Calculated properties

* Fe₂AlB₂ MAB phase, +2.4% equibiaxial strain in (001), other strain components zero: GGA-PBEsol net magnetic moment μ 0.48 Bohr magnetons per atom; vs expt.: unstrained Fe2AlB2 (orthorhombic Fe2AlB2 type, Cmmm): saturation moment per atom = 0.5 μB (powder, SQUID magnetometry)
* monoclinic C₁₄H₂₄N₂NiO₁₅P₄ in C2/c, No. 15: SCAN+rVV10 calculated bandgap 3.01 eV
* trigonal HfZrGeSe₆ in P3m1, No. 156: PET-OMat-S (machine-learned potential) (remark: without LO-TO splitting) top zone-centre optical mode 188 cm-1
* cubic Pb₂AlNbO₆ in Fm3̄m, No. 225: HSE electron effective mass m* 0.58 m0